Crystal & Space group & System & lab value & Method & Remark & Magnetic moment [μB/atom] \\
\hline
orthorhombic Co$_3$GaMn$_2$ & Cmmm, no. 65 & - & - & AM05 & - & 1.37 \\
cubic manganese hexafluorozirconate & - & +0.5% (001) biaxial strain & - & PBE0 & - & 0.62 \\
hexagonal plutonium trichloride & P6$_3$/m, no. 176 & +4.5% (0001) biaxial strain & - & BLYP+U & - & 1.25 \\
cubic LaNi$_2$ & Fd-3m, no. 227 & using the LaRh$_2$ cell parameters & - & r²SCAN+rVV10 & - & 0.00 \\
ZrIrCoAl & F-43m & - & - & SCAN & - & 0.25 \\
Heusler Co$_2$GaHf & - & - & saturation moment per atom = 0.15 μB & SOGGA & - & 0.25 \\
cubic Al$_2$Co & Fm-3m, no. 225 & using the PtAl$_2$ cell parameters & - & vdW-DF-C09 & - & 0.00 \\
rhombohedral Co$_3$Ni$_2$ & R-3m, no. 166 & - & Co0.6Ni0.4 (alloy, Fm-3m): saturation moment per atom = 1.33 μB & TM & - & 1.27 \\
cubic Cu$_2$GdIn & Fm-3m, no. 225 & - & - & r2SCAN meta-GGA & - & 1.80 \\
cubic MnPtRhSc & F-43m, no. 216 & - & - & WC & - & 1.16 \\
CaMnF6 & R-3m & on the lattice of SrMnF6 & - & LDA+U & - & 0.38 \\
tetragonal iron distannide & P4/mmm, no. 123 & - & - & r2SCAN meta-GGA & - & 0.70 \\
tetragonal Co$_2$CuTi$_3$ & P4/mmm, no. 123 & -3% (001) biaxial strain & - & rMS-RPBEl & - & 0.17 \\
tetragonal CoPrSi & P4/nmm, no. 129 & - & - & DFT (PBEsol) & - & 0.61 \\
cubic MnOZr$_3$ & Pm-3m, no. 221 & - & - & BEEF-vdW & - & 0.55 \\
Fe6AlGaGe4 & Immm & - & - & HSE06 hybrid DFT & - & 1.23 \\
monoclinic As$_3$Ba$_2$Mn$_2$Ni$_2$Sb & C2, no. 5 & - & - & DFT (PBEsol) & - & 0.59 \\
Co2AgAl & Fmmm & - & - & PBEsol+SOC & - & 0.57 \\
AgMnO2 & C2/m & -1% biaxial strain in the (100) plane & - & DFT (PBEsol) & not the ground state & 0.99 \\
monoclinic nickel metavanadate & C2/m, no. 12 & - & - & rMS-RPBEl & - & 0.22 \\
hexagonal Cd$_2$Ti & P6/mmm, no. 191 & - & - & optB86b-vdW+SOC & - & 0.00 \\
Ni2SnPbO6 & R3 & - & - & optPBE-vdW & - & 0.40 \\
tetragonal As$_2$Mn$_2$Sr & I4/mmm, no. 139 & at 0.5 GPa & - & HSE06 hybrid DFT & - & 0.00 \\
2H-vanadium ditelluride & - & - & - & rVV10 & - & 0.31 \\